When monoclinic CdZn3SO3 in Pm (+1.5% (001) biaxial strain, out-of-plane dimension fixed) is calculated with HSE06@PBE, the calculated bandgap is 1.45 eV.
We ran DFT-PBEsol on tetragonal ordered Ba0.5Sr0.5F2 in P4/nmm (+1% (001) biaxial strain, out-of-plane dimension fixed) and found that its calculated bandgap is 6.61 eV.
When hexagonal NbWMo2S8 in P-6m2 (under an applied pressure of 1.5 GPa) is calculated with r2SCAN+rVV10+SOC, the calculated bandgap is 0.00 eV.
We ran PBE0 on diamond cubic Si in Fd-3m and found that its calculated bandgap is 1.77 eV. Experimentally, it has a band gap of 1.1 eV (crystalline).
When rhombohedral Hf8C5 in R-3m (biaxially strained by -1% in the (0001) plane) is calculated with revTPSS, the calculated bandgap is 0.00 eV.
We ran HSE06@PBE on a sheet of HfZrS2Se2 and found that its calculated bandgap is 1.58 eV.
We ran HSE06@PBE on WMo3S7Se in P3m1 (+1% biaxial strain in the (0001) plane) and found that its calculated bandgap is 1.01 eV.
When a 2D form of BiSb3S6 (-0.8% in-plane biaxial strain) is calculated with DFT-HSE06 (remark: doubtful: the step to a band edge, which was taken from another method's bands, may not hold here), the calculated bandgap is 1.23 eV.
When a 2D form of cobalt chloride (CoCl2) (+3.6% in-plane biaxial strain) is calculated with DFT-PBE (remark: doubtful), the calculated bandgap is 0.50 eV.
When tetragonal ordered Hf0.5Zr0.5O2 in P-4m2 (+2.4% (001) biaxial strain, out-of-plane dimension fixed) is calculated with DFT-HSE06, the calculated bandgap is 5.49 eV.
We ran DFT-r2SCAN on cubic TiAl2 in Fm-3m and found that its calculated bandgap is 0.00 eV.
When sillimanite (Al2SiO5) in Pnma is calculated with DFT-PBEsol, the calculated bandgap is 4.99 eV. In the lab, Al2SiO5 (Pnma) shows a band gap of 9.1 eV (single crystal, XPS valence edge plus core-level electron energy loss onset).
We ran RPBE on rhombohedral Si2CGe in R3m (biaxially strained by +4.5% in the (0001) plane) and found that its calculated bandgap is 0.00 eV.
When orthorhombic MoAg in Cmmm (+2.4% (010) biaxial strain, out-of-plane dimension fixed) is calculated with PW91 (remark: doubtful: it relaxed to a cell whose proportions differ from the given one's by over 8%), the calculated bandgap is 0.00 eV.
We ran HSE06@PBE on Mg2Zn3O5 in Imm2 (+3% biaxial strain in the (010) plane) and found that its calculated bandgap is 3.11 eV. Experimentally, Zn0.6Mg0.4O (alloy, wurtzite, P63mc) has an optical gap of 4.35 eV (film, 298 K, direct-gap plot, excitonic edge, barrier layer, optical transmittance).
We ran vdW-DF-cx on orthorhombic GaB3N2Sb2 in Pmm2 and found that its calculated bandgap is 0.00 eV.
When hexagonal TaSnS2 in P63/mmc (+2% (0001) biaxial strain, out-of-plane dimension fixed) is calculated with DFT-PBEsol, the calculated bandgap is 0.00 eV. As measured, unstrained TaSnS2 (P63/mmc) has a band gap of 0 eV (a metal, no gap).
We ran DFT-PBEsol on orthorhombic ordered W0.5Mo0.5 in Cmmm (biaxially strained by +2% in the (100) plane) and found that its calculated bandgap is 0.00 eV.
We ran DFT (LDA) on tetragonal Hf2ZrTiO8 in I-42m and found that its calculated bandgap is 3.33 eV.
When monoclinic ordered In0.5Ga1.5O3 in Cm is calculated with PBE0@PBE, the calculated bandgap is 3.61 eV. Experimentally, In0.5Ga1.5O3 (alloy) has a band gap of 4.55 eV (PLD film).
We ran GW (G₀W₀@PBE) on β-lead fluoride (biaxially strained by -1.2% in the (001) plane) and found that its calculated bandgap is 6.17 eV. In the lab, unstrained PbF2 (cubic, Fm-3m) shows a band gap of 5.0 eV.
We ran DFT-r2SCAN on cubic sodium bromide (NaBr) in Pm-3m and found that its calculated bandgap is 3.83 eV. In experiments on NaBr (NaCl structure, Fm-3m), the band gap is 7.5 eV (approximate value).
When a 2D form of ZrTi2S6 is calculated with r2SCAN+rVV10, the calculated bandgap is 0.50 eV.
We ran DFT (LDA) on B3 zinc oxide and found that its calculated bandgap is 0.60 eV. Experimentally, it has a band gap of 3.27 eV (zinc blende).